Formula; Symmetry; Case; Theory; Remark; Result; lab value
barium palladium aluminum silicide BaPdAlSi2; No. 119; Rb on the Ba site (Rb_{Ba}), substitution level 1/5; r2SCAN meta-GGA; -; "lattice constant a 4.318 Å; lattice constant c 10.80 Å; mean distance from the doped site to its 16 nearest neighbours 3.390 Å; change in volume per atom 0.095 %"; -
Sb2S2Te; No. 166; 2D slab, 2-layer stack; r2SCAN+D3(BJ); -; ionization energy 5.95 eV; -
intermetallic AgCu3; No. 123; (110) surface plane, 9.5 Å thick film; BEEF-vdW; doubtful: it includes the strain energy of another functional's geometry; surface energy 1.06 J/m2; -
Hg7Se3Te4; Cm; neutral Hg vacancy (site 1 of 7), 42-atom cell, from the pure elements; DFT-LDA; doubtful: it includes the strain energy of another functional's geometry; defect formation energy 1.90 eV; -
Ti2CSb; No. 166; -; DFT (PBEsol); -; density of states within about 0.4 eV of the Fermi level 0.804 states/eV per atom; -
Ti6N2O; No. 162; (10-10) surface plane, 4.5 Å thick film; DFT (PBEsol); -; calculated band gap 0.00 eV; -
WC-type ZrSe; No. 187; neutral H at an interstitial site (H_{i}), 54-atom simulation cell, Se-rich chemical potentials; r2SCAN meta-GGA; -; defect formation energy -0.26 eV; -
copper oxide Cu5O8; No. 216; -; WC; -; "density of states within about 0.4 eV of the Fermi level 0.765 states/eV per atom; spin polarisation near the Fermi level 43.56 %; largest spin moment on one atom 0.518 μB"; -
silver(II) fluoride (AgF2); No. 60; (010) surface plane, 15.9 Å thick film; HISS+SOC; doubtful: it includes the strain energy of another functional's geometry; surface energy 0.86 J/m2; -
CdZnGeO4; No. 8; -; r2SCAN meta-GGA; -; energy of formation -1.55 eV/atom; -
intermetallic Ir3Cu4Al3; No. 10; (100) surface plane, 5.6 Å thick film; r2SCAN+SOC; -; work function 4.60 eV; -
Ti4AlSiC2; P-6m2; (11-20) surface, 4.5 Å film; r2SCAN meta-GGA; -; density of states within about 0.2 eV of the Fermi level 0.604 states/eV per atom; -
ditantalum silicide (Ta2Si); No. 140; (100) surface plane, 15.3 Å thick film; TM; -; work function 3.93 eV; -
Na5HCl4; No. 139; (100) surface plane, 5.9 Å thick film; WC; -; ionization energy 4.39 eV; -
Ga4Se3S; P-6m2; -; r2SCANh; -; "calculated widest gap near the Fermi level 1.895 eV; calculated gap between filled and empty levels 1.895 eV"; -
intermetallic RhNiCuZn; No. 216; Mn on the Cu site (Mn_{Cu}), substitution level 1/8; DFT (PBEsol); -; "density of states within about 0.4 eV of the Fermi level 1.134 states/eV per atom; spin polarisation near the Fermi level 1.26 %; net spin moment of the cell 4.247 μB; largest spin moment on one atom 2.919 μB"; -
intermetallic Y3AgZn2; No. 123; -; DFT (PBEsol); -; "density of states within about 0.2 eV of the Fermi level 0.948 states/eV per atom; shear modulus (Hill average) 33.66 GPa; Young's modulus (Hill average) 86.88 GPa; elastic constant C11 99.50 GPa; elastic constant C12 56.51 GPa; elastic constant C13 52.51 GPa"; -
calcium rhodium phosphide CaRh2P2; No. 139; As on the P site (As_{P}), 25% As substitution; OFR2; -; density of states within about 0.4 eV of the Fermi level 0.570 states/eV per atom; -
Mg3TiRh4; P4/mmm; -; HSE06 hybrid DFT; -; density of states within about 0.4 eV of the Fermi level 0.311 states/eV per atom; -
LaNbO4; P2/c; (010) surface, 11.3 Å film; HSE06 hybrid DFT; -; calculated band gap 5.17 eV; LaNbO4 (C2/c): optical gap 4.35 eV (from a fit that allows for excitons, at an unstated temperature, by diffuse reflectance, on a powder)
Fr4K2I5Cl; No. 164; -; r2SCAN meta-GGA; doubtful; hole mass (harmonic mean over directions) 1.690 m_e; -
MgCd3Zn2S6; -; (10-10) film, about 12 Å thick ({11-20} on the underlying hexagonal axes), with Te for the outermost S; HSEsol; -; ionization energy 6.58 eV; -
cesium copper zirconium telluride Cs2Cu2ZrTe4; No. 21; Hf on the Zr site (Hf_{Zr}), substitution level 1/4; r2SCAN meta-GGA; -; substitution energy 0.24 eV; -
Y6Sb5Se; No. 12; As on the Sb site (As_{Sb}) (site 2 of 3), substitution level 1/15; r2SCAN meta-GGA; -; "lattice constant a 7.508 Å; lattice constant b 12.98 Å; lattice constant c 7.491 Å; mean distance from the doped site to its 6 nearest neighbours 2.962 Å; change in volume per atom -0.972 %"; -